## palladium nickel silicide (PdNiSi₂) [P2₁], (100)-oriented surface, 9.0 Å slab
GGA-PBE results
remark: doubtful: it includes the strain energy of another functional's geometry
surface energy: 0.71 J/m2

## Ge₃Si₆C [Cm], neutral Si vacancy defect (Vac_Si) (site 5 of 6), 30-atom cell, μi = μi(pure element)
GGA-PBEsol results
formation energy: 2.13 eV

## cubic perovskite BaPbO₃
SevenNet-0 (machine-learned potential) results
volume: 16.6 Å³/atom
expt.: BaPbO3 (C2/m): volume = 15.47 Å³/atom (diffraction)

## ordered Ba₀.₅Sr₀.₅Si₂ [I4̄m2]
PET-OMat-S (machine-learned potential) results
formation energy: -0.34 eV/atom

## intermetallic Fe₄Ni [I4/mmm]
GGA-PBEsol results
density of states within about 0.2 eV of the Fermi level: 0.961 states/eV per atom
spin polarisation near the Fermi level: -60.82 %
largest spin moment on one atom: 2.764 μB

## CsCl-type RuSi [Pm-3m], (110) surface, 4.1 Å film
GGA-PBEsol results
surface energy: 2.13 J/m2

## SnSb₂Te₄ [R3̄m], two-dimensional crystal, 2-layer slab
HSE03 results
theoretical smallest direct gap: 0.549 eV

## scheelite-type CaZnF₄(001), 11.2 Å slab
PET-MAD-S 1.6 (machine-learned potential) results
surface energy: 0.62 J/m2